Within DFT-HSE06, monoclinic NbSr2SbO7 (Cm, #8) is found to have a calculated bandgap of 3.9 eV.

Within DFT-HSE06, orthorhombic molybdenum rhodium phosphide MoRhP (Pnma, #62) is found to have a calculated bandgap of 0.0 eV.

Mg2Pt3Si (R-3m) was studied in vdW-DF3-opt2, where its calculated bandgap equals 0.0 eV.

tetragonal magnesium silver aluminum selenide Mg2AgAlSe4(100) surface (I-42m, #121) (8.9 Å film) was studied in DFT-r2SCAN, where its calculated bandgap equals 1.6 eV.

Within DFT-r2SCAN, a (001) surface slab of Ta-Nb compound TaNb2 (about 10 Å thick, with Ni for the outermost Nb) is found to have a calculated bandgap of 0.0 eV.

Within DFT-HSE06, tetragonal Zr5GeN8 (I-4, #82) is found to have a calculated bandgap of 2.0 eV.

Within DFT-PBEsol, tetragonal tin germanide SnGe3 (I-42d, #122) is found to have a calculated bandgap of 0.0 eV.

rhombohedral lanthanum cobalt nickel oxide La2CoNiO6(11-20) surface (R-3, #148) (5.4 Å film) was studied in DFT-HSE06 (remark: doubtful), where its calculated bandgap equals 1.0 eV.

tetragonal aluminum tin sulfide AlSnS2 (I4/mcm, #140) was studied in optB86b-vdW, where its calculated bandgap equals 0.0 eV.

trigonal Mg-Rh-In compound MgRh3In2(10-10) surface (P-3m1, #164) (7.7 Å film) was studied in HSE03, where its calculated bandgap equals 0.0 eV.

orthorhombic cesium potassium chloride CsK2Cl3(010) surface (Immm, #71) (9.8 Å film) was studied in DFT-PBEsol, where its calculated bandgap equals 4.8 eV.

monoclinic Nb-W compound NbW4(100) surface (C2/m, #12) (6.5 Å film) was studied in HSE03, where its calculated bandgap equals 0.0 eV.

Within r2SCAN+D4, tetragonal La-Cu-Zn compound La5Cu4Zn(110) surface (P4/mmm, #123) (5.1 Å film) is found to have a calculated bandgap of 0.0 eV.

Within DFT-PBEsol, a (100) surface slab of Rh-Pt-Zn compound RhPt2Zn (about 8 Å thick ({110} on the underlying tetragonal axes)) is found to have a calculated bandgap of 0.0 eV.

Within DFT-HSE06, monoclinic AuAsTe(010) surface (Cm, #8) (6.0 Å film) is found to have a calculated bandgap of 0.2 eV.

monoclinic Sb2Se3(010) surface (P2_1/m, #11) (6.0 Å film) was studied in DFT-HSE06, where its calculated bandgap equals 1.5 eV. In experiments on bulk Sb2Se3 (Pnma), the band gap is 1.2 eV (300 K).

Within WC, MoWTl2O8 (Immm) is found to have a calculated bandgap of 0.0 eV.

The (010) surface of Li3Tl2Br5 (C2/m) (6.3 Å film) was studied in DFT-HSE06, where its calculated bandgap equals 4.1 eV.

tetragonal In2GeTe(110) surface (I-42d, #122) (4.5 Å film) was studied in HISS, where its calculated bandgap equals 2.0 eV.

The (100) surface of AuSnSb2 (Cmmm) (11.8 Å film) was studied in DFT-PBEsol, where its calculated bandgap equals 0.0 eV.

D019 SnTi3(10-10) surface (15.2 Å film) was studied in r2SCAN+SOC, where its calculated bandgap equals 0.0 eV.

Within DFT-PBEsol, the (10-10) surface of SrRh2 (P63/mmc) (9.3 Å film) is found to have a calculated bandgap of 0.0 eV. In the lab, bulk SrRh2 (Fd-3m) shows a band gap of 0 eV (a metal, no gap).

Within DFT (LDA), rhombohedral Hg2Cd3STe4(11-20) surface (R3m, #160) (9.0 Å film) is found to have a calculated bandgap of 1.1 eV.

The (100) surface of Sr3Al2Sn2 (Immm) (11.1 Å film) was studied in rev-vdW-DF2, where its calculated bandgap equals 0.0 eV.